Simulation summary

formula, symmetry, case, experiment, method, remark, result
ZrTiPt2Si4, Pm, "(010) biaxial strain, ε = +0.75%", -, DFT (PBE), -, volume 15.4 Å³ per atom
Fe2AlB2, Cmmm, -1% biaxial strain in the (100) plane, "unstrained Fe2AlB2 (Cmmm): band gap 0 eV (metallic, no gap)", DFT (PBE), -, computed band gap 0.00 eV
Pd (palladium), Fm-3m, -, "shear modulus 43 GPa (polycrystal), Young's modulus 117 GPa (cold worked), C11 234.1 GPa (0 K, low-temperature limit), C12 176 GPa (single crystal, 300 K), C44 71.37 GPa (single crystal, 293 K, ultrasonic), Poisson's ratio 0.375", EAM (force field), -, shear modulus (Hill average) 49.36 GPa; Young's modulus (Hill average) 136.6 GPa; elastic constant C11 232.7 GPa; elastic constant C12 175.7 GPa; elastic constant C44 71.28 GPa; Poisson's ratio (Hill average) 0.383
FeCuSbAs, P3m1, -, -, PET-OMat-S (machine-learned potential), without LO-TO splitting, highest zone-center phonon frequency 250 cm⁻¹